Calculated properties

At the PET-OMat-S (machine-learned potential) level, NiAs2 (space group C2/c, monoclinic) shows a volume per atom of 18.0 Å3/atom. In the lab, NiAs2 (Pnnm) shows a volume of 16.29 Å³/atom (diffraction).

According to DFT-PBEsol, Nb4CN3 (space group Pm-3m, cubic) has a volume per atom of 10.6 Å3/atom.

According to Vashishta (force field), wurtzite InP (space group P63mc) has a volume per atom of 25.8 Å3/atom. In experiments on InP (F-43m), the volume is 25.03 Å³/atom (diffraction).

According to PET-OMAD-S (machine-learned potential), MgW (space group Cmmm, orthorhombic) (+0.75% (001) biaxial strain) has a volume per atom of 16.8 Å3/atom. In the lab, unstrained MgW (P2/c) shows a volume of 32.58 Å³/atom (diffraction).

According to EAM (force field), Co2Ni2Ag (space group R-3m, rhombohedral) has a volume per atom of 12.4 Å3/atom.

At the PBE+U level, PrGdS3 (space group Cmcm, orthorhombic) shows a volume per atom of 24.8 Å3/atom.

According to DFT (LDA), YSc2N3 (space group C2/m, monoclinic) (-1.5% [010] uniaxial strain) has a volume per atom of 11.8 Å3/atom.

According to DFT-PBE, ordered Hf0.5Zr0.5O2 (space group C2/m, monoclinic) has a volume per atom of 14.9 Å3/atom.

At the MACE-MPA-0 (machine-learned potential) level, Al2PSb (space group R3m) (+1% biaxial strain in the (0001) plane) shows a volume per atom of 25.1 Å3/atom.

At the DFT-PBEsol level, willemite-II Si3N4 (+2% (001) biaxial strain) shows a volume per atom of 9.8 Å3/atom. In the lab, unstrained Si3N4 (P63/m) shows a volume of 10.42 Å³/atom (diffraction).

At the DFT-PBE level, LaLuSc2O6 (space group P4/mmm, tetragonal) shows a volume per atom of 13.1 Å3/atom.

According to PBE+U, Gd2Ni5Si4 (space group C2/m, monoclinic) has a volume per atom of 15.1 Å3/atom.

According to DFT-PBEsol, La3Ni4Si4 (space group Immm, orthorhombic) (-0.5% (001) biaxial strain) has a volume per atom of 17.8 Å3/atom.

According to MACE-MPA-0 (machine-learned potential), WMoO6 (space group Cmm2) has a volume per atom of 14.6 Å3/atom.

At the DFT-PBE level, beta-cristobalite SiO2 (space group I-42d) (+1.5% biaxial strain in the (001) plane) shows a volume per atom of 16.0 Å3/atom. In the lab, unstrained SiO2 (P3121) shows a volume of 12.58 Å³/atom (diffraction).

At the DFT-PBEsol level, HgZn2Se3 (space group Immm, orthorhombic) shows a volume per atom of 20.0 Å3/atom.

According to MACE-MPA-0 (machine-learned potential), GaAl5As6 (space group Pmm2, orthorhombic) has a volume per atom of 23.4 Å3/atom.

At the revTPSS level, InAl5N6 (space group Cm) (+2.4% biaxial strain in the (100) plane) shows a volume per atom of 11.6 Å3/atom.

According to PET-MAD-S 1.6+D3(BJ) (machine-learned potential), ordered Ge0.5Si0.5C (space group R3m, rhombohedral) (under an applied pressure of 4 GPa) has a volume per atom of 11.6 Å3/atom.

According to DFT (r2SCAN), Cr2WHfN4 (space group P3m1, trigonal) (remark: doubtful) has a volume per atom of 9.5 Å3/atom.

According to DFT-PBEsol, Cd2SnGeAs4 (space group P1, triclinic) has a volume per atom of 26.8 Å3/atom.

At the DFT-PBEsol level, tetragonal PbTiO3 (space group P4mm) shows a volume per atom of 12.6 Å3/atom. In the lab, PbTiO3 (P4mm) shows a volume of 12.66 Å³/atom (90 K, diffraction).

According to AM05, hexagonal InN (-1.5% (10-10) biaxial strain) has a volume per atom of 15.6 Å3/atom. When unstrained InN (P63mc) is measured, the volume is 15.39 Å³/atom (diffraction).

At the DFT-PBEsol level, Pb3S2Se (space group P-3m1) (+1.5% uniaxial strain along [0001]) shows a volume per atom of 26.7 Å3/atom.